{"formula": "monoclinic Pb8Ca3Sr3S14", "sg": "Pm", "xc": "hybrid DFT (HSE06)", "theoretical band gap [eV]": 2.4}
{"formula": "rhombohedral KSbTe2", "sg": "R-3m", "xc": "hybrid DFT (HSE06)", "theoretical band gap [eV]": 1.2}
{"formula": "orthorhombic Al2Cu2NbTa", "sg": "Amm2", "xc": "DFT (r2SCAN)", "theoretical band gap [eV]": 0.0}
{"formula": "orthorhombic Al4Ga2In3As9", "sg": "Imm2", "xc": "hybrid DFT (HSE06)", "theoretical band gap [eV]": 1.5}
{"formula": "Ti2SnO6", "sg": "P-31m", "xc": "HSEsol", "theoretical band gap [eV]": 3.5}
{"formula": "Be4PoSe3", "sg": "I-42m", "xc": "hybrid DFT (HSE06)", "theoretical band gap [eV]": 2.6}
{"formula": "tetragonal ZnLi2Se2", "sg": "P-4m2", "xc": "hybrid DFT (HSE06)", "theoretical band gap [eV]": 3.0}
{"formula": "SrY2O4", "sg": "R3m", "xc": "HSEsol", "theoretical band gap [eV]": 5.1, "experimental value": "SrY2O4 (Pnma): band gap 6.1 eV (vacuum-ultraviolet reflectance)"}
{"formula": "monoclinic V7BeAg8F48", "sg": "C2/m", "xc": "hybrid DFT (HSE06)", "theoretical band gap [eV]": 0.0}
{"formula": "tetragonal RuPtP8F24", "sg": "P-42m", "xc": "HSE06+D3", "theoretical band gap [eV]": 3.1}
{"formula": "rhombohedral AlGaLa2O6", "sg": "R-3", "xc": "PBE0", "theoretical band gap [eV]": 6.6}
{"formula": "Ti2CBi2", "sg": "P-3m1", "xc": "r2SCAN+rVV10", "theoretical band gap [eV]": 0.0}
{"formula": "orthorhombic Ge7Si3O20", "sg": "Cmmm", "xc": "evGW0", "theoretical band gap [eV]": 5.8}
{"formula": "tetragonal TcPbO3", "sg": "I4/mcm", "xc": "hybrid DFT (HSE06)", "theoretical band gap [eV]": 2.5}
{"formula": "orthorhombic CrSc22GdTe12Se24", "sg": "Pmm2", "xc": "r2SCAN+rVV10", "theoretical band gap [eV]": 0.9}
{"formula": "monoclinic AgGeSiP3", "sg": "Cm", "xc": "hybrid DFT (HSE06)", "theoretical band gap [eV]": 0.3}